Simulation summary

Task: estimate the SevenNet-0 (machine-learned potential) result for the strontium calcium oxide SrCa5O6 (C2/m) ((001) in-plane biaxial strain of -1.5%).
Answer: average volume per atom 14.4 Å3/atom

Q: What does r²SCAN give for C1 N1 Nb2 Ru2 (Pm)?
A: The average Nb-site bond length (3 nearest neighbors) is 2.140 angstrom.

Q: What does PBEsol give for ε-HfH2?
A: The bulk modulus is 158 GPa.

Task: estimate the r2SCAN+SOC result for CsTlCu2Br2Cl2 (C2).
Answer: formation energy from the elements -1.05 eV atom⁻¹

Q: What does r²SCAN give for intermetallic LaZnGa2Al4 (P4/mmm)?
A: The bulk resistivity at room temperature is 19.1 μΩ-cm.

Q: What does r2SCAN+D3(BJ) give for the tungsten molybdenum sulfide WMoS4 (P-6m2) (uniaxial ε_[11-20] = -3%, ε⊥ = 0)?
A: The strain energy Es is 13.74 meV/atom and the axial stress under uniaxial loading (tensile positive) is -8.312 GPa.

Task: estimate the r2SCAN+D4 result for Cd1 Se1 Te4 Zn4 (R3m) ((10-10) in-plane biaxial strain of +2.4%).
Answer: average volume per atom 29.1 Å3/atom

Task: estimate the r2SCAN+rVV10 result for Pb2 S1 Se1 Sn2 Te2 (Pm).
Answer: formation energy from the elements -0.45 eV atom⁻¹

Task: estimate the r²SCAN result for intermetallic Zr3CoNi2Ga3 (P-62m).
Answer: electronic DOS in a window of about ±0.2 eV centered on the Fermi energy 0.608 states/eV per atom

Q: What does r2SCAN+D4 give for Ba2 Br1 Li1 O2 (R-3m)?
A: The wavenumber of the lowest-lying optical phonon at the Brillouin zone centre (negative if imaginary) is 41.29 1/cm, the mean high-frequency relative permittivity is 3.184, the direction-averaged n(0) is 1.784 and the birefringence (ne − no) is -0.128.

Q: What does PBEsol give for Hg1 In4 Sb4 Se1 (R3m)?
A: The theoretical band gap Eg is 0.00 eV.

Task: estimate the r²SCAN result for Al1 C1 N1 Si1 (P3m1) ((11-20) in-plane biaxial strain of -1.5%).
Answer: strain energy Es 7.598 meV/atom and mean in-plane stress (negative in compression) -7.702 GPa

Task: estimate the HSE06 result for intermetallic TiNiGa (I4mm).
Answer: average volume per atom 13.6 Å3/atom
Experimentally, TiNiGa (P-62m) has a volume of 14.08 Å³/atom (diffraction).

Task: estimate the PBEsol result for the calcium iridium boride CaIr3B (Pm-3m).
Answer: wavenumber of the lowest-lying optical phonon at the Brillouin zone centre (negative if imaginary) 67.50 1/cm

Q: What does DD-RSH-CAM give for Tl2FBr (R-3m)?
A: The theoretical Eg^dir is 3.413 eV.

Q: What does PBEsol give for Ba2RuN2 (I4/mmm)?
A: The average volume per atom is 21.8 Å3/atom.